DFT results

In experiments on SrSi (Cmcm), the volume is 27.64 Å³/atom (diffraction). According to PET-OMAD-S (machine-learned potential), CrB-type SrSi (space group Cmcm) has a volume of 26.7 Å³/atom.
At the rVV10 level, In$_4$S$_3$Te$_3$ (space group C2/m) shows a volume of 28.7 Å³/atom.
According to optB88-vdW, Al$_4$Te$_2$SeS (space group P3m1) has a volume of 28.0 Å³/atom.
Experiment gives unstrained Ti5Sn3 (P63/mcm) a volume of 19.13 Å³/atom (diffraction). At the DFT (PBE) level, Ti5Sn3 (space group P63/mcm) (-2.4% biaxial strain in the (0001) plane) shows a volume of 18.5 Å³/atom.
At the PBE+D3(BJ) level, SnSTe (space group P3m1) shows a volume of 26.1 Å³/atom.
Experimentally, unstrained CsAu (Pm-3m) has a volume of 38.71 Å³/atom (diffraction). At the SevenNet-l3i5+D3(BJ) (machine-learned potential) level, CsCl-type CsAu (space group Pm-3m) (+1.2% uniaxial strain along [001]) shows a volume of 38.6 Å³/atom.
According to DFT (PBEsol), Heusler Co$_2$MnGa (space group Fm$\bar{3}$m) has a volume of 11.3 Å³/atom.
At the GFN1-xTB (tight binding) level, Sn2GeSi5 (space group Pm) shows a volume of 24.5 Å³/atom.
As measured, AgAsSe2 (R-3m) at ambient pressure has a volume of 22.54 Å³/atom (diffraction). At the r2SCAN meta-GGA level, AgAsSe$_2$ (space group R$\bar{3}$m) (under 0.5 GPa pressure) shows a volume of 21.3 Å³/atom.
In experiments on unstrained SiO2 (P6222), the volume is 13.23 Å³/atom (diffraction). At the PET-MAD-S 1.6 (machine-learned potential) level, SiO$_2$ (space group P6$_2$22) ((0001) biaxial strain, ε = +3%) shows a volume of 14.0 Å³/atom.
At the MACE-MPA-0 (machine-learned potential) level, Cd$_2$AsCl (space group P3m1) (uniaxial strain ε = -1% along [0001]) (remark: doubtful: it relaxed to a cell whose proportions differ from the given one's by over 8%) shows a volume of 31.7 Å³/atom.
In the lab, ZrVF6 (Fm-3m) shows a volume of 16.74 Å³/atom (diffraction). According to DFT (PBE), ZrVF$_6$ (space group Fm$\bar{3}$m) has a volume of 17.2 Å³/atom.
According to MACE-MPA-0 (machine-learned potential), HfVO4 (space group R-3m) has a volume of 10.1 Å³/atom.
According to PET-OMat-S (machine-learned potential), W$_2$MoCrN$_4$ (space group Cm) ((100) biaxial strain, ε = +1.5%) has a volume of 9.9 Å³/atom.
At the MACE-MPA-0 (machine-learned potential) level, Ag$_2$Li$_2$Cl$_3$Br (space group Pmm2) shows a volume of 20.8 Å³/atom.
At the PET-MAD-S 1.6 (machine-learned potential) level, InAl$_2$P$_3$ (space group P3m1) shows a volume of 22.2 Å³/atom.
At the SCAN level, PdInAl (space group F$\bar{4}$3m) shows a volume of 19.2 Å³/atom.
Measurements on OsSe2 (Pa-3) find a volume of 17.52 Å³/atom (diffraction). At the DFT-LDA level, OsSe$_2$ (space group Pnnm) shows a volume of 17.8 Å³/atom.
At the DFT (PBEsol) level, ZrHfSe$_4$ (space group P4/mmm) shows a volume of 22.8 Å³/atom.
At the MACE-MPA-0 (machine-learned potential) level, Nb$_4$Ga$_3$Al (space group Pmmm) shows a volume of 16.7 Å³/atom.
Experimentally, Ge (Fd-3m) has a volume of 22.64 Å³/atom (298 K, diffraction). At the r2SCAN meta-GGA level, R8 Ge shows a volume of 20.9 Å³/atom.
According to DFT-LDA, Na2Ga2Se3Te (space group P3m1) has a volume of 27.0 Å³/atom.
According to PET-OMat-S (machine-learned potential), YScB$_2$N$_4$ (space group P2/m) has a volume of 10.2 Å³/atom.
At the DFT-LDA level, NaSmS$_2$ (space group R$\bar{3}$m) shows a volume of 22.0 Å³/atom.